First-principles data

Ag2AlGaS4 in I-4, #82 by PBEsol+D3(BJ) → hole mass (harmonic mean over directions) 0.523 m_e, shear modulus (Hill average) 18.59 GPa, Young's modulus (Hill average) 51.77 GPa, elastic constant C11 100.6 GPa, elastic constant C12 73.74 GPa
ZnAl in R-3m, #166, biaxial ε_∥ = +1%, (0001) plane by PET-OMAD-S (machine-learned potential) → energy relative to the unstrained cell 0.611 meV/atom, mean in-plane stress, positive in tension 0.558 GPa
indium monotelluride, freestanding sheet, biaxially strained in plane by +0.5% by LDA → mean electron mass 0.13 m_e
Mn3Co2NiGe6 in Cmmm, #65 by PBEsol → density 7.717 g/cm³, mean distance to the nearest neighbour 2.430 Å, lattice constant a 4.994 Å, lattice constant b 8.506 Å, lattice constant c 7.874 Å, mean distance from the Ni site to its 10 nearest neighbours 2.454 Å
BYNO in Fm-3m, #225, biaxial ε_∥ = -0.75%, (110) plane by SevenNet-0 (machine-learned potential) → volume 15.6 Å³/atom; vs expt.: unstrained Ba2YNbO6 (Fm-3m): volume = 14.99 Å³/atom (diffraction)
Ga3P2As in P3m1, #156, biaxial ε_∥ = -0.8%, (0001) plane by GFN1-xTB (tight binding) → volume 22.7 Å³/atom
Hf4CN3 in Cmmm, #65 by PBEsol → volume 11.7 Å³/atom
TaNb2C3 in R32, #155, uniaxial strain ∥ [0001]: +1.5% by PBEsol → calculated band gap 0.00 eV
w-boron arsenide by PBEsol+D3(BJ) → calculated band gap 0.99 eV; vs expt.: BAs (zincblende, F-43m): band gap = 1.82 eV
B11 TiAg in P4/nmm, +2.25% uniaxial strain along [001] by EAM (force field) → volume 17.8 Å³/atom; vs expt.: unstrained TiAg (P4/mmm): volume = 17.17 Å³/atom (diffraction)
NaY2Zn8In in Pmm2, #25, uniaxial strain ∥ [001]: +0.8% by PBE → density of states within about 0.4 eV of the Fermi level 0.484 states/eV per atom, energy relative to the unstrained cell 0.306 meV/atom, uniaxial stress, positive in tension 0.652 GPa
SnSiC2 in R3m, +0.8% biaxial strain in the (0001) plane by PET-OMAD-S (machine-learned potential) (remark: without LO-TO splitting) → top optical phonon 784 cm-1
CdZn2S2Se in P3m1, #156, +2.4% biaxial strain in (0001), no Poisson relaxation by PBE+D3(BJ) → calculated smallest direct gap 0.918 eV
Ir5Sn7 in I4mm, -1.5% biaxial strain in the (001) plane by PBE → energy relative to the unstrained cell 7.911 meV/atom, mean in-plane stress, positive in tension -4.377 GPa
zinc telluride in P63mc, #186, biaxial ε_∥ = +2%, (0001) plane by PBEsol → volume 28.8 Å³/atom; vs expt.: unstrained ZnTe (F-43m): volume = 28.22 Å³/atom (diffraction)
indium antimonide in P4/mmm, #123, relaxed from Cmmm by PBE → density of states within about 0.2 eV of the Fermi level 0.543 states/eV per atom, mean Fermi velocity 9.497 10⁵ m/s, energy relative to the P4/mmm structure 0.00 meV/atom
WTaSi4 in Cmme by r2SCAN → energy of formation -0.34 eV/atom
SnSTe in P-6m2, on the lattice of WSTe by HSEsol → calculated band gap 0.00 eV
CsRbTiCl6 in F-43m, #216 by LDA → volume 25.6 Å³/atom
tungsten mononitride in P63mc, #186, biaxial ε_∥ = +1.2%, (10-10) plane by PBEsol → volume 11.7 Å³/atom; vs expt.: unstrained WN (P-6m2): volume = 10.23 Å³/atom (diffraction)
Na2NiCl4 in I41/amd, #141, biaxial ε_∥ = +1.5%, (001) plane by PBEsol (remark: doubtful) → spin polarisation near the Fermi level -99.68 %
L12 Pt3Fe by PBEsol → lattice constant a 3.856 Å, density 18.56 g/cm³, mean distance to the nearest neighbour 2.727 Å; vs expt.: a = 3.88 Å (L1_2), density = 18.42 g/cm³ (isoferroplatinum, calculated from X-ray cell)
spinel ZnIn2O4 in Fd-3m by LDA → calculated smallest direct gap 1.181 eV
Hf3ZrSe8 in C2/m, +2% biaxial strain in the (100) plane, other dimensions held by PBE+D3(BJ) → hole mass (harmonic mean over directions) 0.427 m_e, energy relative to the unstrained cell 8.064 meV/atom, mean in-plane stress, positive in tension 2.617 GPa
MgHg3Ge2Se8 in C2, #5 by PET-OMAD-S+D3(BJ) (machine-learned potential) → energy of formation -0.34 eV/atom
Sn2Ge5C in R3m by PBEsol → energy of formation 0.31 eV/atom
ScGaN2 in P3m1, #156 by HSEsol → calculated smallest direct gap 3.493 eV
Ca2Au2Pb in P4/mbm, #127, uniaxial strain ∥ [110]: -1% by r2SCAN → volume 25.0 Å³/atom; vs expt.: unstrained Ca2Au2Pb (P4/mbm): volume = 24.72 Å³/atom (293 K, diffraction)
InGaAl4As6 in C222, #21 by HSE06@PBE → calculated band gap 1.93 eV
PtAg3 in Pm-3m, #221 by SevenNet-l3i5 (machine-learned potential) (remark: without LO-TO splitting) → top optical phonon 164 cm-1
GeHf2O6 in C2, #5 by PBEsol (remark: doubtful) → hole mass (harmonic mean over directions) 3.247 m_e
CoPd in C2/m, #12, biaxial ε_∥ = +0.5%, (100) plane by PET-OMat-S (machine-learned potential) → energy relative to the unstrained cell 0.668 meV/atom, mean in-plane stress, positive in tension 1.390 GPa